Simulation summary

crystal; symmetry; system; theory; remark; calculated band-gap energy [eV]; measured
W2Ta2Ge3Si5; Pm; -; PBEsol; -; 0.00; -
Sr2TiN2I2; #139; -; r2SCANh; -; 0.98; -
K2Na2OI2; I4/mmm; at 1 GPa; LDA; -; 1.38; -
GeSb2SeTe3; Imm2; -; rSCAN; -; 0.00; -
HfSiO4 (hafnium orthosilicate); #65; -; HSE06@PBE; -; 3.71; HfSiO4 (amorphous): band gap 6.0 eV
CaZn2N2; #164; lattice parameters set to SrZn2N2 values; HSE06+D3(BJ); -; 1.25; unstrained CaZn2N2 (trigonal, isostructural to CaMg2N2, P-3m1): band gap 1.98 eV (ceramic, 10 K, photoluminescence)
In3AlGa2P3As3; P31m; +1% biaxial strain in the (0001) plane, other dimensions held; HSEsol; -; 0.53; -
anatase-type stannic oxide; -; -; revTPSS; -; 1.65; SnO2 (phase not stated): band gap 3.5 eV (approximate value, undoped n-type)
clinopyroxene magnesium metagermanate; #15; uniaxially strained by +4.5% along [001]; HSE06@PBE; -; 4.11; unstrained MgGeO3 (Pbca): optical gap 5.68 eV (polycrystal, 295 K, diffuse reflectance)
GeSi11; #25; -; optB88-vdW; -; 0.74; -
CdBr2 (cadmium(II) bromide); -; freestanding sheet; HSE06; -; 4.46; -
LiZnP; F-43m; +2% biaxial strain in the (001) plane, other dimensions held; GW (G₀W₀@PBE); -; 1.72; unstrained LiZnP (F-43m): band gap 2.04 eV (optical measurement at room temperature)
MgPbZnS3; #156; lattice parameters set to MgCdZnS3 values; LDA; -; 0.15; -
Mg2TiGeO6; #146; biaxially strained by -0.8% in the (10-10) plane; PBE+U; -; 3.58; -
MgPbGe2N4; Cm; at 5 GPa; PBE+D3; -; 1.13; -
ordered Ga0.75Al0.25P; #25; -; GLLB-SC; -; 2.61; -
ordered W0.5Mo0.5NCl; #187; -; vdW-DF-cx; -; 0.00; -
In2AlN3; #164; at 2 GPa; PBE; -; 1.00; -
Pt2Ag2AlAs; #99; biaxially strained by +1% in the (100) plane; PBEsol; -; 0.00; -
LuAlO3 (LuAP); #155; -; HSEsol; -; 5.75; -
SrAs2O6; P-31m; at 4 GPa; GW (G₀W₀@PBE); -; 6.41; -
Sc5AlN6; #187; -; HSE06+D3(BJ)-ATM; -; 1.88; -
Pb3F5Br; #36; at 4.5 GPa; LDA; -; 3.27; -
full-Heusler TaFe2Al; Fm-3m; -; PBE; -; 0.32; -
ordered WS0.5Se0.5Te; #156; at 2 GPa; LDA+SOC; -; 0.46; -
TaVNb2O10; #8; -; PBEsol; -; 1.06; -
CsI (cesium iodide); #221; lattice parameters set to TlI values; HSE06@PBE; -; 4.68; CsI (B2 (CsCl type), Pm-3m): band gap 6.4 eV (at zero pressure)
Bi2MoO6; #64; at 4 GPa; PBEsol; doubtful: the gap is so narrow that the bands may be crossed or inverted; 0.06; Bi2MoO6 (Pca21) at ambient pressure: band gap 2.68 eV (powder, UV-visible absorption edge)
SrNb2C2; P2/m; -1% biaxial strain in the (001) plane; r2SCAN; -; 0.00; -
CoRh2O4; Fd-3m; -1.5% biaxial strain in the (001) plane; PBE; doubtful; 0.20; -
gamma-cuprous iodide; #216; biaxially strained by -0.75% in the (111) plane; PBE0; -; 2.92; unstrained CuI (γ, F-43m): band gap 3.1 eV (direct)
TaZn2; #194; +2% biaxial strain parallel to (0001), zero out-of-plane strain; PBE; -; 0.00; -